Simulation summary

Cu₂BiO₄ in C2/c, Sn substituting for Bi (Sn_Bi), substitution level 1/4 | PBEsol (remark: doubtful: it relaxed to a cell whose proportions differ from the given one's by over 8%) | substitution energy -0.83 eV
Hf₂Al in I4/mcm | r2SCAN | lattice constant a 6.805 Å | lattice constant c 5.242 Å | density 10.51 g/cm³ | mean distance to the nearest neighbour 2.806 Å | shortest distance between two atoms 2.621 Å; vs measured: a = 6.776, c = 5.372 Å, density = 10.283 g/cm³ (X-ray)